We ran PBE on monoclinic Li<sub>2</sub>B<sub>4</sub>O<sub>7</sub> (LB4) in C2 and found that its average volume per atom is 7.4 A^3/atom. Measurements on Li2B4O7 (I41cd) find a volume of 8.85 Å³/atom (diffraction). When tetragonal KCrN<sub>2</sub>F<sub>4</sub> in I-4m2 is calculated with r2SCAN+U, the average volume per atom is 15.0 A^3/atom. We ran r2SCAN+U on orthorhombic RbNiO<sub>2</sub> in Ima2 and found that its average volume per atom is 16.2 A^3/atom. We ran r2SCAN+rVV10 on RbNaO in Cmcm and found that its average volume per atom is 20.9 A^3/atom. When monoclinic RbLa<sub>2</sub>CuS<sub>6</sub> in C2/c is calculated with r2SCAN+rVV10, the average volume per atom is 25.1 A^3/atom. We ran PBE on cubic Sc<sub>3</sub>Hf in Pm-3m and found that its average volume per atom is 23.6 A^3/atom. We ran r2SCAN on tetragonal Ba<sub>2</sub>Cu<sub>2</sub>CoO<sub>2</sub>S<sub>2</sub> in I4/mmm and found that its average volume per atom is 17.3 A^3/atom. We ran r2SCAN0 on monoclinic LiBePO<sub>4</sub> (lithium beryllium phosphate) in Pc and found that its average volume per atom is 9.6 A^3/atom. When orthorhombic YScIr<sub>4</sub>B<sub>4</sub> in F222 is calculated with r2SCAN, the average volume per atom is 14.2 A^3/atom. We ran r2SCAN+rVV10 on rhombohedral LiPdCl<sub>3</sub> in R3c and found that its average volume per atom is 19.5 A^3/atom. We ran r2SCAN on tetragonal Li<sub>2</sub>MnTeSe in P4<sub>2</sub>mc and found that its average volume per atom is 23.4 A^3/atom. When orthorhombic Ba<sub>3</sub>UN<sub>4</sub> in Fmm2 is calculated with r2SCAN+rVV10, the average volume per atom is 20.5 A^3/atom. When orthorhombic K<sub>2</sub>Cu<sub>8</sub>S<sub>7</sub> in Imm2 is calculated with r2SCAN, the average volume per atom is 17.9 A^3/atom. We ran r2SCAN on monoclinic Mg<sub>2</sub>BN<sub>2</sub>Br in C2/c and found that its average volume per atom is 15.4 A^3/atom. We ran r2SCAN on cubic DyS (dysprosium monosulfide) in Fm-3m and found that its average volume per atom is 20.8 A^3/atom. We ran r2SCAN+rVV10 on monoclinic HBO<sub>2</sub> (metaboric acid) in Cc and found that its average volume per atom is 6.7 A^3/atom. When HBO2 (P21/c) is measured, the volume is 8.79 Å³/atom (183 K, diffraction).